Simulation summary

formula	space group	system	theory	remark	result	expt.
hexagonal Ti2IrAl3	P6_3/mmc	neutral Vac(Ti), 36-atom cell, from the pure elements	MACE-MPA-0 (machine-learned potential)	-	formation energy E_f 2.4 eV	-
orthorhombic Fr3CsCuBr3	Amm2	-	PBEsol	-	average bond length from Cs to its 6 closest atoms 3.623 Å	-
MoSn2	I4/mcm	Al substituting for Sn, 1 in 16	r2SCAN	-	substitutional energy 0.2 eV	-
tetragonal HfZrAg	I4mm	-	PBEsol	-	B_0 119 GPa	-
ilmenite-type CaSnO3	-	Hf(Sn), 1 in 8	LDA	-	calculated largest gap near E_F 3.139 eV; calculated gap between the highest occupied and lowest unoccupied levels 3.139 eV	undoped CaSnO3 (R-3): band gap 4.4 eV (powder, optical absorption)
tetragonal BeHgS2	P-4m2	Ga(Be), 1 in 8	r2SCAN	-	calculated largest gap near E_F 1.298 eV; calculated gap between the highest occupied and lowest unoccupied levels 0.000 eV	-
Sn3GeSi6	Cm	-	GW (G₀W₀@r2SCAN)	-	calculated largest gap near E_F 0.606 eV; calculated gap between the highest occupied and lowest unoccupied levels 0.606 eV	-
triclinic Y6P3TeSe2	P-1	Cl(P) (site 2 of 2), 1 in 9	PBEsol	-	substitutional energy 0.7 eV	-
Rb2NbO3F	I4mm	(100) surface, 4.0 Å film	r2SCAN	-	calculated smallest valence-to-conduction band gap at the same k-point 4.587 eV	-
(001)-oriented monoclinic Ag4Al7 surface	C2/m	6.6 Å film	r2SCAN	-	workfunction 4.1 eV	-
tetragonal La6YAl	P4/mmm	neutral Vac(Al), 32-atom cell, from the pure elements	vdW-DF2	doubtful: it includes the strain energy of another functional's geometry	formation energy E_f 2.2 eV	-
orthorhombic Ca3Nb3Ir6AlZn2	F222	-	HSE06	doubtful: it includes the strain energy of another functional's geometry	formation energy -0.5 eV atom⁻¹	-
(001)-oriented monoclinic Mn2Fe surface	C2/c	3.9 Å film	r2SCAN+rVV10	-	calculated bandgap 0.0 eV	-
tetragonal Mg2Pd4Pt2B	I4/mmm	-	r2SCAN	-	formation energy -0.7 eV atom⁻¹	-
tetragonal NaPoSe2	I4_1/amd	neutral Vac(Na), 32-atom cell, from the pure elements	PBEsol	doubtful	formation energy E_f 2.3 eV	-
tetragonal AgHg2GaTe4	I-42m	P(Te), 1 in 16	PBEsol	-	substitutional energy 0.8 eV	-
β-Li3PO4	Pmn2_1	-	HSE06	-	cell parameter a 6.086 Å; b-axis lattice constant 5.220 Å; cell length c 4.842 Å	a = 6.13, c = 4.87 Å (powder X-ray diffraction, on the paper's own axes)
monoclinic ordered Si0.5Ge0.375Sn0.125	C2	C(Sn), 1 in 6	r2SCAN	-	cell parameter a 7.914 Å; b-axis lattice constant 11.19 Å; cell length c 3.951 Å; ⟨d⟩ from the doped site to its 4 NNs 2.017 Å; ΔV_atom/V_atom -3.916 %	-
NaSrBi	-	slab model of the (10-10) surface, about 7 Å thick (on the ordered crystal's own axes), with Ba for the outermost Sr	LDA	-	EA 2.7 eV	-
(110)-oriented monoclinic Ba3Zn4Ge2 surface	C2/m	12.4 Å film	r2SCAN+SOC	doubtful: it includes the strain energy of another functional's geometry	surface energy 0.8 J/m^2	-
rhombohedral La8SbP3Te4	R-3m	As(P), 1 in 6	r2SCAN	-	near-Fermi-level density of states (DOS, window half-width ≈ 0.4 eV) 0.421 states/eV per atom	-
CaMg6Cu6	P6/mmm	neutral Cu vacancy, 39-atom cell, from the pure elements	BEEF-vdW	doubtful: it includes the strain energy of another functional's geometry	formation energy E_f 0.9 eV	-
CoWP2	P63/mmc	-	N12	doubtful	near-Fermi-level density of states (DOS, window half-width ≈ 0.2 eV) 0.426 states/eV per atom	-
Cd5ZnSTe5	Pmm2	neutral Te vacancy (site 2 of 5), 24-atom cell	r2SCAN	-	average outward breathing displacement of the defect's nearest neighbours -0.385 Å; maximum displacement of a host atom from its unrelaxed position 1.054 Å	-
Be2HgZn3S6	C2	(100) surface, 16.7 Å film	HSE06	-	EA 3.4 eV	-
Cd5Se3Te2	R3m	(010) surface, 4.4 Å film	r2SCAN	-	calculated bandgap 2.3 eV	CdSe0.6Te0.4 (hexagonal, P63mc): band gap 1.55 eV (film, optical absorption)
tetragonal ZrPd14Au	P4/mmm	neutral Vac(Pd) (site 2 of 5), 32-atom cell	PBEsol	-	near-Fermi-level density of states (DOS, window half-width ≈ 0.4 eV) 1.168 states/eV per atom	-
orthorhombic ZnSiO3	Ibam	Sn(Si), 1 in 8	DD-RSH-CAM	-	calculated largest gap near E_F 7.787 eV; calculated gap between the highest occupied and lowest unoccupied levels 7.787 eV	-
orthorhombic CdSn7O8	Amm2	neutral Vac(Sn) (site 3 of 5), 32-atom cell, from the pure elements	SCAN+rVV10	doubtful: it includes the strain energy of another functional's geometry	formation energy E_f 2.2 eV	-
rhombohedral LaRh2CoGa4	R-3m	-	SevenNet-0 (machine-learned potential)	-	formation energy -0.6 eV atom⁻¹	-
Ba2ScSnO6	Fm-3m	-	PBEsol	-	near-Fermi-level density of states (DOS, window half-width ≈ 0.4 eV) 0.710 states/eV per atom	-
(110)-oriented tetragonal RhPt2Al3 surface	P4/mmm	4.1 Å film	r2SCAN+SOC	-	near-Fermi-level density of states (DOS, window half-width ≈ 0.2 eV) 0.529 states/eV per atom	-